Simulation summary

## AuGaHfSc (F-43m)
PET-OMat-S (machine-learned potential) results
average volume per atom: 19.4 Å3/atom

## Sb2Sn3 (Pn-3m)
PET-OMat-S (machine-learned potential) results
average volume per atom: 36.3 Å3/atom

## C6Si2Ta7W (Cm), uniaxial [001] strain of +1.6%
PBE results
average volume per atom: 12.8 Å3/atom

## Mn2O7Ta2 (Fd-3m), spin-restricted
PBEsol results
average volume per atom: 9.8 Å3/atom

## antiperovskite Fe3RhN (Pm-3m), +0.5% biaxial strain in the (001) plane
PBEsol results
average volume per atom: 10.8 Å3/atom

## germanium-IV
PBE results
average volume per atom: 22.2 Å3/atom
observed: Ge (Fd-3m): volume 22.63 Å³/atom (diffraction)

## AlGaAsP (Pmm2)
PET-OMAD-S (machine-learned potential) results
average volume per atom: 21.5 Å3/atom

## AlAs3Sr3 (Cmce), uniaxial [100] strain of -4.5%
r²SCAN results
average volume per atom: 28.2 Å3/atom
observed: unstrained AlAs3Sr3 (Cmce): volume 28.48 Å³/atom (200 K, diffraction)

## In2GaAlO6 (Cm), +2% biaxial strain in the (001) plane
LDA results
average volume per atom: 11.6 Å3/atom

## Cu4O8SiSn (P2/m), under biaxial strain of -1.5% in the (001) plane
PET-OMat-S (machine-learned potential) results
average volume per atom: 10.3 Å3/atom

## Al4C5HfZr (R3m)
SevenNet-l3i5 (machine-learned potential) results
average volume per atom: 12.1 Å3/atom

## Cs2O8ScTa2 (P4/mmm)
MACE-MPA-0 (machine-learned potential) results
average volume per atom: 17.4 Å3/atom

## Al5As2P3 (I-4m2)
PBEsol+D3(BJ) results
average volume per atom: 21.2 Å3/atom

## MgO2Zn (R-3m), under biaxial strain of -2.4% in the (0001) plane
PBEsol results
average volume per atom: 9.2 Å3/atom

## CdO3PbZn (P4mm), 3 GPa
rev-vdW-DF2 results
average volume per atom: 15.0 Å3/atom

## SnGe (P63/mmc)
PBEsol results
average volume per atom: 23.4 Å3/atom

## HgZn3S2Se2 (P3m1)
r2SCAN+D3(BJ) results
average volume per atom: 22.3 Å3/atom

## AgIn3 (I4/mmm)
optB88-vdW results
average volume per atom: 24.7 Å3/atom

## C5Si4Sn (P3m1), under biaxial strain of +1.5% in the (11-20) plane
PBE results
average volume per atom: 11.9 Å3/atom

## As2Se (I41/amd)
PBEsol results
average volume per atom: 21.1 Å3/atom

## HfO6Pb2Ti (P4/mmm), 5 GPa
PBE results
average volume per atom: 13.0 Å3/atom

## Al2C3Ti5 MAX phase
r²SCAN results
average volume per atom: 13.1 Å3/atom

## CuInO2 (copper indium oxide) (P4mm), 4 GPa
PBE results
average volume per atom: 12.0 Å3/atom
observed: CuInO2 (R-3m) at ambient pressure: volume 13.60 Å³/atom (diffraction)

## BP2Sb (R3m), 4.5 GPa
PET-OMAD-S (machine-learned potential) results
average volume per atom: 16.4 Å3/atom